Simulation summary

[DFT-r2SCAN] Ti5Al2C3 MAX phase, +3% biaxial strain in the (0001) plane, other dimensions held: mean distance to the nearest neighbour = 2.296 Å, shortest distance from Ti to its first shell of neighbours = 2.106 Å, longest distance from Ti to its first shell of neighbours = 2.237 Å
[DFT-r2SCAN] Cd1 Li2 S4 Sn1 in Pmn21, +3% biaxial strain in the (010) plane: electron effective mass = 0.28 m_e
[SevenNet-l3i5 (machine-learned potential)] Mg14AgSb in P-6m2: bulk modulus = 41 GPa
[TPSS] BaNi2PAs in P4mm, no spin (remark: doubtful: it includes the strain energy of another functional's geometry): energy relative to the ferromagnetic start = 8.59 meV per Ni atom
[PBE+D3(BJ)] Al4Se3S in P3m1, -1% uniaxial strain along [11-20]: theoretical smallest direct gap = 2.316 eV
[PET-OMat-S (machine-learned potential)] Bi1 Ga2 N3 in P3m1: lowest optical phonon at the zone centre (negative if imaginary) = -25.05 cm⁻¹
[PBE+D3(BJ)] Ge1 N2 Si1 in P3m1: hole mass (harmonic mean over directions) = 0.524 m_e
[DFT-PBEsol] Ga4 Mo1 in Immm, on the lattice of CrGa4: magnetic moment = 0.1 μB/atom
[DFT-PBEsol] Co1 Cu2 Pt3 in P3m1, -1.5% biaxial strain in the (11-20) plane: lattice constant a = 2.659 Å, lattice constant c = 12.65 Å, density = 16.30 g/cm³, mean distance to the nearest neighbour = 2.540 Å, shortest distance from Co to its first shell of neighbours = 2.458 Å, longest distance from Co to its first shell of neighbours = 2.715 Å
[r²SCAN+D3(BJ)] Hf1 S1 Sn1 Te3 in Pm, +3% shear strain between [010] and [100]: theoretical band gap = 0.0 eV
[PET-OMat-S+D3(BJ) (machine-learned potential)] Bi1 Sb1 Se3 in Pnma: formation energy = -0.3 eV/atom
[PBE+U] Mn1 Na1 O8 S2 in P321: lattice constant a = 5.224 Å, lattice constant c = 6.935 Å
[r²SCAN+rVV10] Ba1 O6 Ru2 Sr1 in P4/mmm: magnetic moment = 0.4 μB/atom
[DFT-PBEsol] SiCO4 in P21: electron effective mass = 0.58 m_e
[rSCAN] TaWCo6 in P4/mmm, -0.8% biaxial strain in the (001) plane: density of states within about 0.2 eV of the Fermi level = 0.834 states/eV per atom
[DFT-r2SCAN] fluorite-type SrCl2 in Fm-3m: volume = 28 Å³/atom [expt.: volume = 28.23 Å³/atom (diffraction)]
[GW (G0W0@PBE)] F4 Li1 Mg1 Rb1 in P4/mmm, at 2 GPa: theoretical band gap = 9.5 eV
[DFT-PBE] Ge3 Si2 Zr1 in P3m1: volume = 24 Å³/atom
[DFT-PBE] Mg2SSe in P3m1: volume = 25 Å³/atom
[DFT-PBE] N2 O1 Si2 in Cmc21, +3% biaxial strain in the (010) plane (remark: doubtful): energy relative to the unstrained cell = 23.09 meV/atom
[EAM (force field)] Co2 Fe4 Ni1 Pt1 in C2/m, +2% biaxial strain in the (001) plane: energy relative to the unstrained cell = 8.027 meV/atom, mean in-plane stress, positive in tension = 5.283 GPa
[PET-OMAD-S (machine-learned potential)] gamma TiAl: bulk modulus = 107 GPa [expt.: TiAl (γ, P4/mmm): bulk modulus = 110 GPa (298 K)]
[LDA (VWN)] Hf1 W1 in Pm-3m, +2.4% biaxial strain in the (110) plane, other dimensions held: density of states within about 0.2 eV of the Fermi level = 1.632 states/eV per atom, mean Fermi velocity = 4.844 10⁵ m/s
[WC+U] VF2 in P42/mnm: magnetic moment = 1.0 μB/atom